First-principles data

With HSE12s, we obtain for ordered Ga0.75Al0.25As0.25Sb0.75 in P3m1, trigonal (-3% uniaxial strain along [11-20]) a mean atomic volume of 27 Å³ per atom. Calculations on SrAg2Y in Fm-3m with PBEsol yield a mean atomic volume of 25 Å³ per atom. With rVV10, we obtain for CsScS2 in P6_3/mmc, hexagonal (-3% uniaxial strain along [1-100]) a mean atomic volume of 26 Å³ per atom. Calculations on kotulskite (palladium monotelluride) (+1.2% uniaxial strain along [1-100]) with r2SCAN+rVV10 yield a mean atomic volume of 22 Å³ per atom. Measurements on unstrained PdTe (P63/mmc) find a volume of 21.17 Å³/atom (diffraction). With PBEsol, we obtain for GaAl3P2Sb2 in P-4m2 (-1% uniaxial strain along [001]) a mean atomic volume of 24 Å³ per atom. With MACE-MPA-0 (machine-learned potential), we obtain for Ru4PtAl5 in P4/mmm, tetragonal a mean atomic volume of 14 Å³ per atom. With PET-MAD-S 1.6 (machine-learned potential), we obtain for CaPtAs2O8 in C2/m, monoclinic a mean atomic volume of 13 Å³ per atom. Calculations on L12 FePd3 in Pm-3m, cubic (at 2.5 GPa) with MACE-MPA-0 (machine-learned potential) yield a mean atomic volume of 15 Å³ per atom. Calculations on ordered Cd0.25Hg0.5Zn0.25S in P3m1, trigonal with PBEsol yield a mean atomic volume of 24 Å³ per atom. Calculations on γ-CuI in F-43m (at 1 GPa) with GFN1-xTB (tight binding) yield a mean atomic volume of 29 Å³ per atom. Experimentally, CuI (F-43m) at ambient pressure has a volume of 27.74 Å³/atom (diffraction). Calculations on GST124 in R3m, rhombohedral (+2% biaxial strain in the (0001) plane) with vdW-DF3-opt2 yield a mean atomic volume of 32 Å³ per atom. Calculations on SrYScTe4 in P2/m, monoclinic with SevenNet-0 (machine-learned potential) yield a mean atomic volume of 37 Å³ per atom.